First-principles data

formula; space group; case; theory; remark; top optical phonon [cm⁻¹]; experiment
BAlNP; No. 160; +2% equibiaxial strain in (0001); PBEsol; without LO-TO splitting; 846; -
Ni3Pd; P-6m2; -; MACE-MPA-0 (machine-learned potential); without LO-TO splitting; 272; -
rutile SnO₂; -; +3% equibiaxial strain in (001); MS2; without LO-TO splitting; 711; unstrained SnO2 (rutile, P42/mnm): highest zone-centre phonon 782 cm⁻¹ (single crystal, B2g, Raman active)
ZnTe; P6422; +2.25% biaxial strain in the (0001) plane; MACE-MPA-0 (machine-learned potential); without LO-TO splitting; 175; unstrained ZnTe (zinc blende, F-43m): highest zone-centre phonon 177 cm⁻¹ (single crystal, 300 K, off-resonance Raman)